Computed values

formula & space group & system & method & remark & result & experiment \\
\hline
dicobalt boride & I4/mcm & uniaxially strained by +1% along [110], zero transverse strain & DFT-HSE06 & doubtful: the cells may differ in a second way, such as a distortion that only some of them made, so their differences needn't come from the stated change & N(E) within ~0.2 eV of E$_{F}$ 0.168 states/eV per atom; spin polarization near the Fermi level 3.82 %; max. atomic spin moment m$_{s}$ 1.698 μ_B; strain energy E$_{s}$ 0.636 meV atom⁻¹; uniaxial stress (tension positive) 4.400 GPa & unstrained Co2B (I4/mcm): ordered moment 0.81 μB (single crystal, for Co, magnetometry) \\
B1 zinc telluride & - & - & WC+SOC & - & N(E) within ~0.2 eV of E$_{F}$ 0.518 states/eV per atom; average v$_{F}$ 6.185 10⁵ m/s & - \\
AuNi$_{2}$Pd$_{9}$ & P4/mmm & - & PBEsol+SOC & - & N(E) within ~0.4 eV of E$_{F}$ 1.494 states/eV per atom; max. atomic spin moment m$_{s}$ 0.812 μ_B; maximum absolute local orbital moment 0.107 μ_B & - \\
Zn$_{4}$CuIr$_{3}$La$_{2}$ & P-4m2 & constrained to the La$_{2}$Ir$_{3}$CuAl$_{4}$ lattice & DFT-r2SCAN & - & nearest-neighbor distance averaged over all atoms 2.652 Å; mean radius of the first coordination shell around the zinc site 2.524 Å & - \\
Hg4Zn4S7Se & P3m1 & - & rev-vdW-DF2 & - & enthalpy of formation -0.48 eV per atom & - \\
Zn$_{2}$Ni$_{2}$NbTi & P-3m1 & - & SevenNet-l3i5 (machine-learned potential) & - & enthalpy of formation -0.29 eV per atom & - \\
Sn$_{2}$Hf$_{3}$ & P4/mbm & - & optB88-vdW & - & volume 22.7 Å^3/atom & - \\
In$_{4}$AgNi$_{2}$ & R-3m & - & optB88-vdW & - & N(E) within ~0.2 eV of E$_{F}$ 0.467 states/eV per atom & - \\